tetragonal Ca₂PbSnO₆ (space group #87); PET-OMat-S (machine-learned potential); cell volume per atom 14 Å^3/atom
trigonal MgZnO₂ (space group #156); PBEsol; theoretical E_g 1.3 eV [measured: MgZnO2 (alloy, P63mc): band gap = 4.5 eV (film)]
orthorhombic PtAgCuGa (space group #47); r2SCAN (remark: doubtful: it includes the strain energy of another functional's geometry); formation enthalpy -0.2 eV per atom
tetragonal In₃P₂Sb (space group #119), at a pressure of 3 GPa; PBEsol; cell volume per atom 27 Å^3/atom